[DFT-LDA] 8-formula-unit BaTiO3 perovskite supercell with 6 Hf substituted for Ti, one quasi-random cell, stress-free, space group Pmc21, pseudocubic axes a ≤ b ≤ c (remark: not checked against measurements; its symmetry isn't settled): lattice parameter a = 4.072 angstrom, lattice parameter b = 4.080 angstrom, unit-cell edge length c = 4.110 angstrom, V_f.u. = 68.29 Å^3, mean octahedron–anion–octahedron bond angle = 175.1 °
[DFT-LDA] polar orthorhombic (Pca21) HfO2 with Y on 6.25% of the cation sites and Nb on 6.25% of the cation sites, stress-free, one quasi-random Hf28Y2Nb2O64 cell (remark: not checked against measurements): lattice parameter a = 5.189 angstrom, lattice constant b = 4.989 angstrom, cell parameter c = 5.009 angstrom
[r2SCAN+rVV10] rutile TiO2 with 1 Te for Ti in 16 formula units, stress-free, space group Fmm2, the ideal rutile cell's axes a ≤ b (remark: not checked against measurements; its symmetry isn't settled): lattice parameter a = 4.602 angstrom, lattice parameter b = 4.602 angstrom, unit-cell edge length c = 2.981 angstrom, V_f.u. = 31.57 Å^3, largest deviation of α, β or γ from 90° = 0.1 °
[r2SCAN meta-GGA] rhombohedral lanthanum nickel silicide LaNi2Si (R-3m): lattice parameter a = 3.9846 angstrom, cell parameter along the c axis = 15.1535 angstrom [experiment: a = 4.026, c = 15.066 Å (SrCu2Ga type, rhombohedral, single crystal, 300 K, hexagonal setting, single-crystal XRD)]